Crystal & Symmetry & Case & Functional & Remark & Result & measured \\
\hline
CoCu5 & Cmmm & - & GGA-PBEsol & - & magnetic moment 0.2 μB/atom & - \\
ordered Sn0.125Ge0.625Si0.25 & R3m & - & r²SCAN & - & volume 24 Å³/atom & - \\
ScZr2MgN & P4/mmm & +2.4% biaxial strain in the (001) plane & r²SCAN & - & density of states within about 0.2 eV of the Fermi level 0.483 states/eV per atom; energy relative to the unstrained cell 17.38 meV/atom; mean in-plane stress, positive in tension 5.967 GPa & - \\
Sr2PdAuN & P4/mmm & - & PET-MAD-S 1.6 (machine-learned potential) & - & volume 22 Å³/atom & - \\
Ag4Sn & C2/m & - & SCAN & - & density of states within about 0.2 eV of the Fermi level 0.254 states/eV per atom & - \\
MgCd3S2Se2 & R3m & - & r²SCAN & - & lattice constant a 3.900 Å; lattice constant c 38.26 Å; density 5.769 g/cm³; mean distance to the nearest neighbour 2.737 Å & - \\
Ca4Cl3FAt4 & I-42m & - & SCAN+rVV10 & - & formation energy -2.4 eV/atom & - \\
ScAlN2 & P3m1 & -1.5% uniaxial strain along [11-20] & GGA-PBEsol & without LO-TO splitting & highest zone-center phonon 669 cm-1 & - \\
HfTa4NbC6 & P3m1 & - & GGA-PBEsol & - & elastic constant C33 574.1 GPa; elastic constant C44 263.8 GPa; Poisson's ratio (Hill average) 0.216; longitudinal speed of sound in a polycrystal 6.874 km/s; transverse speed of sound in a polycrystal 4.138 km/s; elastic Debye temperature 609.9 K & - \\
SbTe5 & P2/m & +3% biaxial strain in the (001) plane & r²SCAN & without LO-TO splitting & highest zone-center phonon 144 cm-1 & - \\
Y3TiRu4 & P4/mmm & - & PET-OMat-S (machine-learned potential) & - & volume 18 Å³/atom & - \\
MgZn2O3 & P3m1 & at a pressure of 5 GPa & GLLB-SC & - & computed band gap 3.2 eV & MgZn2O3 (alloy, P63mc): band gap = 3.99 eV (film, optical transmission) \\
InGa2B2P5 & R3m & - & r²SCAN & - & lowest optical phonon at the zone centre (negative if imaginary) 53.93 cm⁻¹; mean lattice thermal conductivity at 300 K 15.80 W/(m K); lattice thermal conductivity across the c axis at 300 K 18.39 W/(m K); mean lattice thermal conductivity at 300 K with a single isotope of each element 16.18 W/(m K) & - \\
Ni3ZnAl2 & P4/mmm & - & HISS & without LO-TO splitting & highest zone-center phonon 348 cm-1 & - \\
CaC2N2Se2 & C2/c & - & PET-OMat-S (machine-learned potential) & - & formation energy -0.3 eV/atom & - \\
barium disilicide (BaSi2) & P4332 & +2% biaxial strain parallel to (111) & HISS & - & computed smallest direct gap 0.515 eV; energy relative to the unstrained cell 8.754 meV/atom; mean in-plane stress, positive in tension 2.687 GPa & BaSi2 (Pnma): smallest direct gap = 1.39 eV (film, 500 nm, 295 K, direct absorption edge from photocurrent spectrum) \\
In5AlN4As2 & P3m1 & - & HISS & - & computed band gap 0.0 eV & - \\
YPt5Te & P4/mmm & - & HISS & - & computed band gap 0.0 eV & - \\
ordered HgSe0.5Te0.5 & R3m & +4.5% biaxial strain parallel to (11-20) & Stillinger-Weber (force field) & without LO-TO splitting & highest zone-center phonon 199 cm-1 & - \\
V3In & P4/mmm & - & DFT-LDA & - & density of states within about 0.4 eV of the Fermi level 0.775 states/eV per atom & - \\
CaIn4Bi2 & C2/m & - & HSE12 & - & computed band gap 0.0 eV & - \\
Ag2InSn & Amm2 & - & HISS & - & computed band gap 0.0 eV & - \\
CaAuZn2Pb & I4mm & - & HSE & without LO-TO splitting & highest zone-center phonon 145 cm-1 & - \\
ZrTi2S3Se3 & P3m1 & - & HSE06+D3(BJ) & - & formation energy -1.5 eV/atom & - \\
KInS2 & I-4m2 & - & PET-OMAD-S (machine-learned potential) & - & bulk modulus 33 GPa & - \\
Cd3As2O8 & P-1 & - & MS0 & doubtful: it includes the strain energy of another functional's geometry & formation energy -1.3 eV/atom & Cd3As2O8 (phase not stated): formation enthalpy = -1934.3 kJ/mol (298.15 K) \\
ZrNiAuAl & P-3m1 & - & GGA-PBEsol & without LO-TO splitting & highest zone-center phonon 326 cm-1 & - \\
PdPt3Ag4 & C222 & - & r²SCAN & - & volume 16 Å³/atom & - \\
Sr3Ag2Cd2P4 & P-3m1 & - & AM05 & - & formation energy -0.7 eV/atom & - \\
antiperovskite Na3OI & - & - & HSE & - & computed smallest direct gap 3.443 eV & - \\
β-silicon carbide & - & - & GGA-PBEsol & - & bulk modulus 221 GPa & bulk modulus = 220 GPa (β) \\
WTiZrSnS8 & P-1 & - & GFN1-xTB (tight binding) & - & lowest optical phonon at the zone centre (negative if imaginary) -77.20 cm⁻¹ & - \\